Simulation summary

With r²SCAN+rVV10, we obtain for Cu3Au-type Pt<sub>3</sub>Zn (remark: doubtful) an average v<sub>F</sub> of 4.174 10⁵ m/s.

Calculations on MnTe (P63/mmc) (at 6 GPa) with DFT-PBE yield an average v<sub>F</sub> of 2.590 10⁵ m/s and a maximum local spin moment of 3.120 μB. Experiment gives MnTe (hexagonal NiAs type, P63/mmc) at ambient pressure an ordered moment of 4.8 μB (for Mn, neutron diffraction).

Calculations on moncheite (PtTe<sub>2</sub>) (at 1.5 gigapascals) with r²SCAN+rVV10 (remark: doubtful) yield an average v<sub>F</sub> of 5.766 10⁵ m/s.

Calculations on L12 AuAg<sub>3</sub> with revPBE+D3(BJ) (remark: doubtful) yield an average v<sub>F</sub> of 10.81 10⁵ m/s.

With DFT-PBEsol, we obtain for cubic LiCo<sub>2</sub>Sn (Fm-3m) (lattice fixed to that of LiPd<sub>2</sub>Sn) an average v<sub>F</sub> of 2.286 10⁵ m/s and a maximum local spin moment of 0.000 μB.

Calculations on rhombohedral MnAu (R-3m) with DFT-PBEsol (remark: not the ground state) yield an average v<sub>F</sub> of 5.156 10⁵ m/s and a maximum local spin moment of 3.624 μB. As measured, MnAu (body-centred tetragonal, c/a < 1, P4/mmm) has an ordered moment of 4.2 μB (for Mn).

Calculations on B2 VRu (Pm-3m) with DFT-PBE (remark: doubtful) yield an average v<sub>F</sub> of 2.839 10⁵ m/s.

Calculations on hexagonal AgCo (P-6m2) with DFT-PBEsol yield an average v<sub>F</sub> of 2.991 10⁵ m/s and a maximum local spin moment of 1.763 μB.

Calculations on cubic Au (Im-3m) with rSCAN yield an average v<sub>F</sub> of 14.66 10⁵ m/s.

With PBE+D3(BJ), we obtain for orthorhombic CaSe<sub>3</sub> (Pmm2) an average v<sub>F</sub> of 13.02 10⁵ m/s.

Calculations on B2 CoAl with revTPSS (remark: doubtful) yield an average v<sub>F</sub> of 3.180 10⁵ m/s.

Calculations on rhombohedral NiCoO<sub>2</sub> (R-3m) (lattice fixed to that of PtCoO<sub>2</sub>) with DFT-PBEsol yield an average v<sub>F</sub> of 1.525 10⁵ m/s.

With DFT-PBEsol, we obtain for rock-salt AgF (Fm-3m) an average v<sub>F</sub> of 2.148 10⁵ m/s.

Calculations on tetragonal CdCuO<sub>2</sub> (P4/mmm) with rev-vdW-DF2 yield an average v<sub>F</sub> of 6.117 10⁵ m/s.

With DFT-PBE, we obtain for tetragonal Mn<sub>2</sub>SeTe (P-4m2) (remark: not the ground state) an average v<sub>F</sub> of 1.669 10⁵ m/s and a maximum local spin moment of 4.319 μB.

Calculations on B2 ZrRu (Pm-3m) with DFT-PBEsol (remark: doubtful) yield an average v<sub>F</sub> of 6.330 10⁵ m/s.

With DFT (LDA), we obtain for hcp Ni (remark: doubtful) an average v<sub>F</sub> of 2.082 10⁵ m/s.

With DFT (LDA), we obtain for orthorhombic BaSi (Cmcm) (remark: doubtful) an average v<sub>F</sub> of 3.104 10⁵ m/s.

Calculations on B2 HfCo (Pm-3m) (at 12 gigapascals) with MS2 (remark: not the ground state) yield an average v<sub>F</sub> of 5.782 10⁵ m/s and a near-E<sub>F</sub> spin polarization of 60.07 %.

With PW91, we obtain for cubic CsK<sub>3</sub> (Fm-3m) (remark: doubtful) an average v<sub>F</sub> of 5.240 10⁵ m/s.

With r²SCAN+rVV10, we obtain for MoTeSe (P3m1) an average v<sub>F</sub> of 2.992 10⁵ m/s.

Calculations on VTiSi2 (Cmmm) with DFT (LDA) (remark: doubtful) yield an average v<sub>F</sub> of 3.206 10⁵ m/s.

Calculations on cubic As (Pm-3m) with rSCAN yield an average v<sub>F</sub> of 16.76 10⁵ m/s.

Calculations on IrAl3 (R-3m) (-1.6% uniaxial strain along [1-100]) with DFT-PBEsol (remark: doubtful) yield an average v<sub>F</sub> of 6.380 10⁵ m/s.

Calculations on L1₂-ordered Pt<sub>3</sub>Ag with DFT-PBE (remark: doubtful) yield an average v<sub>F</sub> of 3.805 10⁵ m/s.

With DFT-PBE, we obtain for hexagonal HfTaN<sub>2</sub> (P-6m2) (remark: doubtful) an average v<sub>F</sub> of 4.808 10⁵ m/s.

With DFT (LDA), we obtain for WMoN2 (Pmm2) (-1% uniaxial strain along [100]) an average v<sub>F</sub> of 5.338 10⁵ m/s.

With LAK, we obtain for orthorhombic InSb (Pmmn) (-2.25% [100] uniaxial strain) (remark: doubtful) an average v<sub>F</sub> of 11.56 10⁵ m/s.

With DFT (r2SCAN), we obtain for trigonal TaNbP<sub>2</sub> (P3m1) an average v<sub>F</sub> of 2.382 10⁵ m/s.

With DFT (r2SCAN), we obtain for cubic YGa<sub>3</sub> (Pm-3m) (remark: doubtful) an average v<sub>F</sub> of 8.037 10⁵ m/s.

With DFT-PBE, we obtain for tetragonal NiGaZn<sub>2</sub> (P4/mmm) (remark: doubtful) an average v<sub>F</sub> of 6.868 10⁵ m/s.

With DFT-PBE, we obtain for tetragonal Zr<sub>2</sub>CN (P4/mmm) (lattice fixed to that of Nb<sub>2</sub>CN) (remark: doubtful) an average v<sub>F</sub> of 8.439 10⁵ m/s.